{"formula": "rock-salt PbSe", "sg": "Fm-3m", "case": "+4.5% uniaxial strain along [001]", "xc": "SCAN", "hole eff. mass (directional harmonic avg.) [m_e]": 0.136, "energy relative to the unstrained structure [meV per atom]": 19.86, "uniaxial stress (tension positive) [GPa]": 4.430, "measured": "unstrained PbSe (halite, Fm-3m): hole mass = 0.34 m_e"}
{"formula": "ScCl3", "sg": "Pm-3m", "xc": "DFT-PBEsol", "remark": "doubtful", "hole eff. mass (directional harmonic avg.) [m_e]": 1.607}
{"formula": "GaScN2", "sg": "R3m", "case": "on the lattice of GaAlN2", "xc": "DFT-PBE", "remark": "doubtful", "hole eff. mass (directional harmonic avg.) [m_e]": 1.883}
{"formula": "InB₃N₄", "sg": "P4̄3m", "case": "-0.75% (001) biaxial strain", "xc": "GFN1-xTB (tight binding)", "hole eff. mass (directional harmonic avg.) [m_e]": 1.094, "energy relative to the unstrained structure [meV per atom]": 1.142, "average of the two in-plane principal stresses (tension taken as positive) [GPa]": -2.989}
{"formula": "hexagonal Li₃P", "xc": "TASK", "hole eff. mass (directional harmonic avg.) [m_e]": 0.755}
{"formula": "cubic perovskite CsCaF₃", "xc": "LDA+SOC", "remark": "doubtful", "hole eff. mass (directional harmonic avg.) [m_e]": 1.661}
{"formula": "wurtzite ZnS", "case": "+2% (0001) biaxial strain", "xc": "revPBE+D3(BJ)", "hole eff. mass (directional harmonic avg.) [m_e]": 0.405, "energy relative to the unstrained structure [meV per atom]": 6.913, "average of the two in-plane principal stresses (tension taken as positive) [GPa]": 2.615, "measured": "unstrained ZnS (P63mc): hole mass = 0.49 m_e (in the basal plane, top)"}
{"formula": "ZrSiC₂", "sg": "P3m1", "case": "+2.4% strain along [112̄0], no Poisson relaxation", "xc": "DFT-PBEsol", "remark": "doubtful", "hole eff. mass (directional harmonic avg.) [m_e]": 0.303}
{"formula": "rock-salt CaSe", "sg": "Fm-3m", "xc": "DFT-PBEsol", "hole eff. mass (directional harmonic avg.) [m_e]": 0.373, "G_Hill [GPa]": 34.70, "modulus of elasticity (Hill average) [GPa]": 85.19, "single-crystal elastic constant C11 [GPa]": 118.6, "single-crystal elastic constant C12 [GPa]": 18.85, "single-crystal elastic constant C44 [GPa]": 27.12}
{"formula": "zinc-blende CuCl", "sg": "F-43m", "xc": "GFN1-xTB (tight binding)", "hole eff. mass (directional harmonic avg.) [m_e]": 2.398, "measured": "hole mass = 1.8 m_e (from exciton reduced and total masses, exciton spectroscopy)"}
{"formula": "rorisite (CaFCl)", "xc": "WC", "remark": "doubtful", "hole eff. mass (directional harmonic avg.) [m_e]": 1.478}
{"formula": "ZnTe", "sg": "F4̄3m", "case": "+1% biaxial strain parallel to (001), zero out-of-plane strain", "xc": "DFT-PBEsol", "hole eff. mass (directional harmonic avg.) [m_e]": 0.177, "energy relative to the unstrained structure [meV per atom]": 0.890, "measured": "unstrained ZnTe (F-43m): hole mass = 0.65 m_e (298 K)"}
{"formula": "Al₂GaN₃", "sg": "Immm", "xc": "vdW-DF-cx", "hole eff. mass (directional harmonic avg.) [m_e]": 0.722}
{"formula": "wurtzite AlP", "sg": "P6₃mc", "xc": "DFT-PBE", "hole eff. mass (directional harmonic avg.) [m_e]": 0.434}
{"formula": "Mg₃P₂", "sg": "P3̄m1", "xc": "DFT-PBEsol", "hole eff. mass (directional harmonic avg.) [m_e]": 0.295, "G_Hill [GPa]": 30.16, "modulus of elasticity (Hill average) [GPa]": 78.24, "single-crystal elastic constant C11 [GPa]": 118.0, "single-crystal elastic constant C12 [GPa]": 55.68}
{"formula": "rocksalt CaO", "sg": "Fm3̄m", "case": "ε_[111] = -0.8%, uniaxial", "xc": "GLLB-SC", "hole eff. mass (directional harmonic avg.) [m_e]": 1.243}
{"formula": "AlBN2", "sg": "P3m1", "case": "-2.25% uniaxial strain along [1-100], other dimensions held", "xc": "DFT-PBEsol", "hole eff. mass (directional harmonic avg.) [m_e]": 0.855, "energy relative to the unstrained structure [meV per atom]": 6.132, "uniaxial stress (tension positive) [GPa]": -10.78}
{"formula": "LaOCl", "sg": "P4/nmm", "xc": "DFT-PBEsol", "remark": "doubtful", "hole eff. mass (directional harmonic avg.) [m_e]": 1.000}
{"formula": "zinc-blende SiGe", "sg": "F-43m", "case": "-0.5% biaxial strain in the (001) plane", "xc": "WC", "hole eff. mass (directional harmonic avg.) [m_e]": 0.148}
{"formula": "γ-Mg₂SiO₄", "xc": "DFT-PBE", "remark": "doubtful", "hole eff. mass (directional harmonic avg.) [m_e]": 4.481}
{"formula": "zincblende AlAs", "sg": "F4̄3m", "case": "ε_[111] = -2%, uniaxial", "xc": "DFT-PBE", "hole eff. mass (directional harmonic avg.) [m_e]": 0.232, "energy relative to the unstrained structure [meV per atom]": 3.689, "uniaxial stress (tension positive) [GPa]": -2.456}
{"formula": "antifluorite Rb2Se", "sg": "Fm-3m", "case": "at 2 GPa", "xc": "PBEsol+D3+SOC", "hole eff. mass (directional harmonic avg.) [m_e]": 2.128}
{"formula": "RbLuS₂", "sg": "R3̄m", "xc": "DFT-PBEsol", "hole eff. mass (directional harmonic avg.) [m_e]": 0.476, "G_Hill [GPa]": 30.95, "modulus of elasticity (Hill average) [GPa]": 76.62, "single-crystal elastic constant C11 [GPa]": 94.51, "single-crystal elastic constant C12 [GPa]": 24.50}
{"formula": "antiperovskite K₃AuO", "case": "-1% (001) biaxial strain", "xc": "DFT-PBEsol", "remark": "doubtful", "hole eff. mass (directional harmonic avg.) [m_e]": 1.873}